Simulation summary

1T-RhTe2 (space group P-3m1) / r²SCAN / computed energy band gap: 0.00 eV [experiment: RhTe2 (Pa-3): band gap 0 eV (a metal, no gap)]
MgCd7Zn8Se8S8 (space group P1, triclinic) / G0W0 with spin-orbit coupling / computed energy band gap: 2.00 eV
ScAlCO (space group R-3m, rhombohedral) / HSE06 / computed energy band gap: 1.18 eV
Ag2TeBr6 (space group R-3, rhombohedral) / HSE06 / computed energy band gap: 2.86 eV